First-principles data

When ordered CdBr0.75Cl1.25 (space group Pm) is calculated with HSE06+D3(BJ), the cell volume per atom is 26 Å3/atom. When Pt6GaGe (platinum gallium germanide) (space group I-42m) is calculated with PBEsol, the cell volume per atom is 15 Å3/atom. We ran PBEsol on YSc2InN4 (yttrium scandium indium nitride) (space group I-4m2) (-0.8% biaxial strain in the (001) plane) and found that its cell volume per atom is 12 Å3/atom. When ordered Ga0.4Sc0.4Al0.2N (space group R3m) (at 12 GPa) is calculated with PET-OMat-S (machine-learned potential), the cell volume per atom is 10 Å3/atom. We ran BEEF-vdW on LaCoP (space group I41md) (+1.6% biaxial strain in the (001) plane) and found that its cell volume per atom is 19 Å3/atom. We ran PET-MAD-S 1.6 (machine-learned potential) on In4SiGeS2Te4 (space group Amm2) and found that its cell volume per atom is 27 Å3/atom. When LaAuIn5 intermetallic (space group P4/mmm) is calculated with SCAN, the cell volume per atom is 25 Å3/atom. When InSb3SeTe5 (space group R3m) is calculated with r²SCAN+D3(BJ), the cell volume per atom is 31 Å3/atom. We ran PET-MAD-S 1.6 (machine-learned potential) on HfTi2Pt4Bi4 (space group I-42m) and found that its cell volume per atom is 24 Å3/atom. When Fr2CdH4 (francium cadmium hydride) (space group I4/mmm) is calculated with SOGGA, the cell volume per atom is 20 Å3/atom. We ran PBEsol on AuGaSe2 (gold gallium selenide) (space group P42/m) (+1% biaxial strain in the (110) plane) and found that its cell volume per atom is 30 Å3/atom. We ran optB88-vdW on YZrPb intermetallic (space group P4/nmm) and found that its cell volume per atom is 27 Å3/atom. When stannite Cu2ZnSiTe4 (space group I-42m) (+0.75% uniaxial strain along [110]) is calculated with r2SCAN, the cell volume per atom is 27 Å3/atom. When BeHgS2 (space group Cm) (-0.75% biaxial strain in the (001) plane) is calculated with r2SCAN, the cell volume per atom is 19 Å3/atom. We ran r2SCAN on In4NAs2Sb (space group I-4) and found that its cell volume per atom is 26 Å3/atom. We ran BEEF-vdW on Ge3SSe2 (space group C2/c) and found that its cell volume per atom is 23 Å3/atom. When BeZnSn2P2As2 (space group P1) is calculated with PBEsol, the cell volume per atom is 22 Å3/atom. When ordered AuAlSe0.5S1.5 (space group P1) is calculated with HSE06, the cell volume per atom is 20 Å3/atom. We ran GFN1-xTB (tight binding) on GaAl2P3 (space group C222) and found that its cell volume per atom is 22 Å3/atom. We ran PET-OMAD-S+D3(BJ) (machine-learned potential) on BeCd2ZnS4 (beryllium cadmium zinc sulfide) (space group R3m) (+2.4% uniaxial strain along [11-20]) and found that its cell volume per atom is 20 Å3/atom. When β-tin (space group I41/amd) (+1.6% biaxial strain in the (100) plane) is calculated with MACE-MPA-0 (machine-learned potential), the cell volume per atom is 29 Å3/atom. Experimentally, unstrained Sn (I41/amd) has a volume of 27.06 Å³/atom (298 K, diffraction). We ran HISS on Nb2B (niobium boride) (space group R3m) and found that its cell volume per atom is 14 Å3/atom. We ran r²SCAN+rVV10 on Sc3BiSeTe5 (space group Cm) and found that its cell volume per atom is 30 Å3/atom. When PtGe (space group P213) is calculated with r²SCAN+SOC, the cell volume per atom is 16 Å3/atom. Experimentally, PtGe (Pnma) has a volume of 16.08 Å³/atom (diffraction).